| Crystal | Symmetry | Case | Method | Mean atomic volume [Å³/atom] | experiment |
|---|---|---|---|---|---|
| RbKAg2Te2 | C2/m | - | r2SCAN | 33.1 | - |
| Al2Mo3Ta3C4 | P3m1 | - | r2SCAN | 12.9 | - |
| ScMnAsO | P4/nmm | +1% biaxial strain in the (001) plane | HISS | 16.5 | - |
| TlCu3Se2 | C2/m | - | LDA | 18.2 | - |
| AuTi3 | P4/mmm | - | PBEsol | 16.5 | AuTi3 (Pm-3m): volume 17.83 Å³/atom (diffraction) |
| AlMo | P4/nmm | - | BLYP | 16.0 | - |
| ordered Hf0.6Zr0.4S1.2Se0.8 | P3m1 | at 1 GPa | PET-OMat-S+D3(BJ) (machine-learned potential) | 22.2 | - |
| Ca2BaP2 | P-3m1 | - | PBEsol | 29.8 | - |